Computed values

[MACE-MPA-0 (machine-learned potential)] MoGeNi (space group I4mm): volume = 13 Å³/atom
[PBEsol] Hf₂Mo (space group P3̄m1), external pressure of 1 GPa: density of states within about 0.2 eV of the Fermi level = 1.132 states/eV per atom
[PET-OMAD-S (machine-learned potential)] TiMoN (space group Imma), ε_[010] = -1%, uniaxial: volume = 12 Å³/atom
[vdW-DF-cx] C15 HfZn₂: lowest optical phonon at the zone centre (negative if imaginary) = 99.91 cm⁻¹
[PET-OMAD-S (machine-learned potential)] ordered W₀.₄Mo₀.₆ (space group Fmmm): formation energy = 0.0 eV/atom
[PBE] CoWP (space group Pnma), external pressure of 12 GPa: lattice constant a = 5.720 Å, lattice constant b = 3.699 Å, lattice constant c = 6.675 Å, density = 12.88 g/cm³, mean distance to the nearest neighbour = 2.236 Å, shortest distance from W to its first shell of neighbours = 2.366 Å
[CHGNet 0.3.0 (machine-learned potential)] Mg2GeCo3O6 (space group P3m1): volume = 10 Å³/atom
[PBE+U] Li₄Fe₅Sb₃O₁₆ (space group P1): magnetic moment = 0.2 μB/atom
[PBE+U] ScNiF₅ (space group Cmcm): largest spin moment on one atom = 1.860 μB
[PET-OMat-S (machine-learned potential)] Ta2Cr3NbC6 (space group Pmmm), -0.75% uniaxial strain along [010]: energy relative to the unstrained cell = 0.915 meV/atom, uniaxial stress, positive in tension = -3.904 GPa
[PBE+D3(BJ)] AuInH4 (space group Cmmm), at 4.5 GPa: volume = 10 Å³/atom
[PBE] Mg₃Al (space group Pm3̄m): density = 1.975 g/cm³, mean distance to the nearest neighbour = 3.097 Å, lattice constant a = 4.379 Å, mean distance from the Mg site to its 12 nearest neighbours = 3.097 Å
[WC] L12 MnNi3 (space group Pm-3m): density of states within about 0.2 eV of the Fermi level = 1.150 states/eV per atom, mean Fermi velocity = 2.364 10⁵ m/s, spin polarisation near the Fermi level = 14.21 %, largest spin moment on one atom = 2.961 μB [expt.: ordered moment = 3.15 μB (for Mn, atomically ordered alloy, approximate value)]
[PBEsol] Cs₃HoBr₆ (space group Fm3̄m), external pressure of 1.5 GPa: lattice constant a = 11.80 Å, density = 4.217 g/cm³, mean distance to the nearest neighbour = 3.050 Å, mean distance from the Ho site to its 6 nearest neighbours = 2.706 Å
[HSE06@PBE] clinopyroxene magnesium metagermanate, ε_[001] = +2.4%, uniaxial: calculated band gap = 4.4 eV [expt.: unstrained MgGeO3 (Pbca): optical gap = 5.68 eV (polycrystal, 295 K, diffuse reflectance)]
[HSE06@PBE] indium(I) chloride (InCl), 2D sheet: ionization potential = 5.8 eV
[r2SCAN] rocksalt lead selenide (space group Fm3̄m), under biaxial strain of -0.8% in the (001) plane: calculated smallest direct gap = 0.623 eV [expt.: unstrained PbSe (rocksalt, Fm-3m): smallest direct gap = 0.29 eV (300 K)]
[LDA] Cr₂OSCl₂ (space group Pmm2): magnetic moment = 1.0 μB/atom
[PBE] ordered Ti₀.₅Zr₀.₅O₂ (space group P4̄m2): formation energy = -3.1 eV/atom [expt.: ZrTiO4 (Pbcn): formation enthalpy = -2024.1 kJ/mol, or -3.4964 eV/atom (298 K)]
[MACE-MPA-0 (machine-learned potential)] tin monoxide (SnO) (space group F4̄3m) (remark: doubtful: it includes the strain energy of another functional's geometry): energy relative to the Cmc21 structure = 378.8 meV/atom
[r2SCAN] ordered Mg₀.₈Zn₀.₂O (space group I4/m): electron effective mass = 0.35 m_e
[PBE] TiSnSSe₃, 2D sheet: density of states within about 0.2 eV of the Fermi level = 0.201 states/eV per atom
[BLYP] TaW3N4 (space group Amm2), +2% biaxial strain in the (001) plane: volume = 11 Å³/atom
[HSE06@PBE] ZnGaAlS4 (space group I-4): calculated smallest direct gap = 4.053 eV
[MACE-MPA-0 (machine-learned potential)] Sn₂SiGeO₈ (space group Pmmm): shear modulus (Hill average) = 97.47 GPa, Young's modulus (Hill average) = 250.3 GPa, highest zone-centre vibration of the computed cell = 834.2 cm⁻¹, energy relative to the Imm2 order = 15.17 meV/atom, Poisson's ratio (Hill average) = 0.284, longitudinal speed of sound in a polycrystal = 7.341 km/s
[PBE] Cd₅ZnS₃Se₃ (space group P3m1), under biaxial strain of -0.5% in the (0001) plane: calculated smallest direct gap = 0.658 eV
[PBEsol] In2PAs (space group P-4m2), at 1 GPa: volume = 26 Å³/atom
[LDA] Cd₃ZnSeTe₃ (space group R3m), external pressure of 1 GPa: hole mass (harmonic mean over directions) = 0.158 m_e
[r2SCAN] Ta₃WS₈ (space group Cmmm): density = 6.871 g/cm³, mean distance to the nearest neighbour = 2.398 Å, lattice constant a = 8.419 Å, lattice constant b = 8.454 Å, lattice constant c = 6.676 Å, mean distance from the S site to its 3 nearest neighbours = 2.434 Å
[PET-OMAD-S+D3(BJ) (machine-learned potential)] WMoS₂Se₂ (space group Cm), ε_[001] = +2.4%, uniaxial: volume = 18 Å³/atom
[PBE] NaLiNi₂O₄ (space group C2/m), under biaxial strain of +2% in the (001) plane (remark: doubtful): lattice constant c = 5.275 Å
[PBE+rVV10L] ScGe₂SbTe₅ (space group P3m1): calculated band gap = 0.4 eV